crystal, space group, system, functional, computed Eg^dir [eV], experiment
rock-salt RbI, Fm-3m, -, GGA-PBEsol, 3.785, optical gap = 5.7 eV (lowest absorption peak)
cubic AlLaO3, Pm-3m, sheared by +3.38% between the [001] and [110] axes, HSE06@PBE, 5.163, "unstrained AlLaO3 (R-3c): band gap = 5.6 eV (single crystal, optical measurement)"
Ga3PAs2, Cm, +1.2% uniaxial strain along [001], HSE06@PBE, 1.236, -
RbCl, Pm-3m, -, GGA-PBEsol, 5.025, "RbCl (NaCl type, Fm-3m): band gap = 8.2 eV"
W2MoSi6, C222, at 10 GPa, HSE, 1.097, -
ScInN2, P3m1, -3% biaxial strain in the (0001) plane, GW (G0W0 from PBE), 2.181, -
KMoS2, P-1, +2% uniaxial strain along [100], HSE03, 1.221, -
BaSrTi2O6, P4mm, -, r²SCAN, 2.619, "BaSrTi2O6 (alloy, Pm-3m): smallest direct gap = 3.96 eV (film, optical transmittance)"
Al2SeS, P-6m2, "(0001) biaxial strain, ε = -3.6%", r2SCAN+D3(BJ), 2.759, -
SnZnO2, Pm, -, r²SCAN, 0.984, -
Al6As2PSb3, Cm, -, HSE06@PBE, 1.092, -
Al2InP3, P3m1, "(0001) biaxial strain, ε = -1.2%", HSE, 2.812, -
AlGaO3, R32, "(0001) biaxial strain, ε = +1%", HSE06@PBE, 5.699, "AlGaO3 (alloy, R-3c): band gap = 6.45 eV (film, XPS energy-loss onset)"
SrPbCl4, P4/nmm, -, HSE06@PBE, 4.567, -
W2InAgO8, P2/c, "(001) biaxial strain, ε = -0.8%", PBE0@PBE, 4.679, "W2InAgO8 (P2/c): band gap = 3.12 eV (nanostructure, UV-vis diffuse reflectance)"
3C-SiC, -, at 10 GPa, GW (G0W0 from PBE), 5.657, "SiC (cubic, F-43m) at ambient pressure: smallest direct gap = 6.0 eV (300 K)"